Computed values

Task: estimate the MACE-MPA-0 (machine-learned potential) result for trigonal CuTi in P3m1.
Answer: elastic constant C11 89.93 GPa, elastic constant C12 125.6 GPa, elastic constant C13 88.18 GPa, elastic constant C33 192.9 GPa and elastic constant C44 25.63 GPa

Task: estimate the DFT (PBE) result for rhombohedral Pb$_4$CuSe$_4$S$_4$ in R3m.
Answer: lattice constant a 8.018 Å, lattice constant c 19.36 Å, density 6.177 g/cm³ and mean distance to the nearest neighbour 2.594 Å

Q: What does hybrid DFT (HSE06) give for cubic NaBr in Fm-3m (at the lattice parameters of AgBr)?
A: The computed band gap is 5.71 eV.
Experimentally, unstrained NaBr (Fm-3m) has a band gap of 7.1 eV.

Task: estimate the PET-MAD-S 1.6 (machine-learned potential) result for orthorhombic TiHfBa$_2$O$_6$ in Pmm2.
Answer: volume 13.8 Å³/atom

Task: estimate the DFT (PBE) result for FeCo4Ni3 in P-4m2.
Answer: net magnetic moment 1.39 μB/atom

Task: estimate the DFT (PBEsol) result for orthorhombic GaInNAs in Pmm2 (ε$_{biax}$ = -3% in the (100) plane).
Answer: volume 18.2 Å³/atom

Task: estimate the DFT (PBE) result for tetragonal Nb$_2$CaSrO$_6$ in P4/mmm.
Answer: density of states within about 0.2 eV of the Fermi level 0.258 states/eV per atom, shear modulus (Hill average) 73.74 GPa, Young's modulus (Hill average) 194.1 GPa, elastic constant C11 356.4 GPa, elastic constant C12 84.64 GPa and elastic constant C13 87.92 GPa

Task: estimate the EAM (force field) result for hexagonal Ni$_2$PtFe in P-6m2 (under uniaxial strain of -2.4% in the [1-100] direction).
Answer: energy relative to the unstrained cell 2.160 meV/atom and uniaxial stress, positive in tension -2.089 GPa

Q: What does GW (G0W0@PBE) give for orthorhombic SnOsTe in Pmn2$_1$?
A: The computed band gap is 0.84 eV.

Q: What does DFT (PBE) give for tetragonal CdLiPO$_4$ in I-4 (ε$_{biax}$ = +1.6% in the (110) plane)?
A: The volume is 14.0 Å³/atom.
Experimentally, unstrained CdLiPO4 (Pna21) has a volume of 11.54 Å³/atom (diffraction).

Task: estimate the DFT (PBEsol) result for Fe4CoPt5 in P4/mmm (-2.25% uniaxial strain along [100]).
Answer: lattice constant c 18.81 Å, density 15.85 g/cm³, mean distance to the nearest neighbour 2.615 Å, shortest distance from Pt to its first shell of neighbours 2.615 Å, longest distance from Pt to its first shell of neighbours 2.678 Å and mean transverse strain 0.550 %

Q: What does DFT (LDA) give for orthorhombic Cu$_3$Rh in Cmmm (ε$_{biax}$ = -0.75% in the (001) plane)?
A: The computed band gap is 0.00 eV.